Ti2RuCoSi2 (Pmn21) was studied in DFT-r2SCAN, where its theoretical energy band gap equals 0.0 eV.
The (11-20) face of hexagonal aluminum diboride (AlB2) (P6/mmm, hexagonal) (9.0 Å film) was studied in DFT-r2SCAN, where its theoretical energy band gap equals 0.0 eV.
A Cl-for-O substitution (ClO) in triclinic La5B2N4O2 (P-1, triclinic) (1 in 4) was studied in vdW-DF-C09 (remark: doubtful: it includes the strain energy of another functional's geometry), where its energy of substitution equals 3.0 eV.
Within TASK, the (100) face of monoclinic IrSiTe (P21/c, monoclinic) (17.3 Å film) is found to have an EA of 4.3 eV.
An Al-for-Ga substitution (AlGa) in cubic Co7Ga (Fm-3m, cubic) (1 in 4) was studied in DFT-PBEsol, where its average DOS within approximately ±0.4 eV of the Fermi level equals 1.389 states/eV per atom, its spin polarization near the Fermi level equals -53.07 %, its total spin moment ms of the cell equals 39.03 Bohr magnetons and its highest spin magnetic moment among all atomic sites equals 1.510 Bohr magnetons.
Within DFT-r2SCAN, orthorhombic MoPt2Si2Ge (Pmc21, orthorhombic) is found to have an average DOS within approximately ±0.4 eV of the Fermi level of 0.220 states/eV per atom.
Neutral H in an interstitial position (H_i) in cubic CaYIr4 (F-43m, cubic) (24-atom cell, from the pure elements) was studied in PET-OMat-S (machine-learned potential), where its defect formation enthalpy ΔHf equals 0.2 eV.
A slab model of the (110) surface of Sc2NiGa (about 9 Å thick (on the ordered crystal's own axes)) was studied in DFT-PBEsol, where its average DOS within approximately ±0.2 eV of the Fermi level equals 0.817 states/eV per atom.
A Ti-for-Nb substitution (Ti_Nb) in tetragonal Nb2VPd9 (P4/mmm, tetragonal) (1 in 4) was studied in DFT-r2SCAN (remark: doubtful: the average over energy may be far from the value at the Fermi level itself, and can even change the other way), where its average DOS within approximately ±0.4 eV of the Fermi level equals 0.593 states/eV per atom and its spin polarization near the Fermi level equals 37.79 %.
Within MVS, the (100) face of orthorhombic FrRb4H5 (Immm, orthorhombic) (6.4 Å film) is found to have an EA of 0.4 eV.
Within DFT-HSE06, double perovskite Ba2CaTeO6 is found to have an atomic volume of 15 Å3/atom.
In the lab, Mn2AlB2 (Cmmm) shows an ordered moment of 0.71 μB (for Mn, 1.6 K, neutron powder diffraction). Within DFT-r2SCAN, manganese aluminum boride MAB phase (Cmmm, orthorhombic) is found to have an average DOS within approximately ±0.4 eV of the Fermi level of 0.391 states/eV per atom, a spin polarization near the Fermi level of 45.37 % and a highest spin magnetic moment among all atomic sites of 0.537 Bohr magnetons.
Within PBEsol+D3(BJ), orthorhombic NaCdAs (Pnma, orthorhombic) (remark: doubtful: it includes the strain energy of another functional's geometry) is found to have a ΔHf of -0.4 eV atom⁻¹.
V substituting for W (site 1 of 2) in Ca3WO6 (R-3) (1 in 4) was studied in DFT-r2SCAN, where its lattice parameter a equals 9.361 Å, its unit-cell edge length c equals 10.86 Å, its average distance from the impurity site to the 6 nearest atoms equals 1.879 Å and its relative change in volume per atom equals -0.896 %.
orthorhombic YSc3O6 (Pmn21, orthorhombic) was studied in MACE-MPA-0 (machine-learned potential), where its ΔHf equals -3.5 eV atom⁻¹.
orthorhombic CsMg2Cd2As3 (Pmmm, orthorhombic) was studied in DD-r2SCANH, where its theoretical largest gap near EF equals 1.603 eV and its theoretical energy gap between occupied and unoccupied states equals 1.603 eV.